## Bi4Sb2Te9, neutral Bi antisite on the Sb site in a sheet, 30 atoms per supercell
r2SCAN results
ionisation energy: 5.38 eV

## In3GaP4 in Cm, (010) surface, 10.2 Å film
r2SCAN results
ionisation energy: 5.43 eV

## Mg2AsI in R3m, (11-20) surface, 11.2 Å film
PW91 results
ionisation energy: 4.97 eV

## monoclinic SnSSe in Cm, #8, sheet, 2 layers thick
r²SCAN+D3(BJ) results
remark: doubtful
ionisation energy: 6.28 eV

## monoclinic ordered Bi2S1.5Te1.5 in Cm, #8, sheet, 2 layers thick
PBE+D3(BJ) results
remark: doubtful
ionisation energy: 4.66 eV

## monoclinic Si5C3Ge2 in C2, #5, (100) facet, t_film = 11.4 Å
PBEsol results
remark: doubtful: the cells may differ in a second way, such as a distortion that only some of them made, so their differences needn't come from the stated change
ionisation energy: 4.58 eV

## potassium aluminum tetrafluoride (KAlF4), (100) film, ≈7-Å-thick layer with the outermost F substituted by Cl, indices in the ordered crystal's lattice basis
PBE results
ionisation energy: 7.79 eV

## wurtzite CdS in P63mc, (10-10) surface, 10.7 Å film
r²SCAN+rVV10 results
ionisation energy: 6.21 eV
experiment: CdS (P63mc): ionisation energy 7.26 eV (photoemission)

## Hg2ZnTe3, (010) film, about 13 Å thick ({110} on the underlying cubic axes), with S for the outermost Te
HSE06@PBE results
ionisation energy: 5.41 eV

## zinc-blende ZnSe in F-43m, (110) surface, 12.2 Å film
r2SCAN results
ionisation energy: 6.01 eV
experiment: ionisation energy 6.82 eV ((110) face)

## trigonal ordered SbCl1.5I1.5 in P31m, #157, sheet, 2 layers thick
rSCAN results
remark: doubtful
ionisation energy: 7.22 eV

## CsTlClI in P4mm, (110) surface, 6.8 Å film
r2SCAN results
ionisation energy: 5.07 eV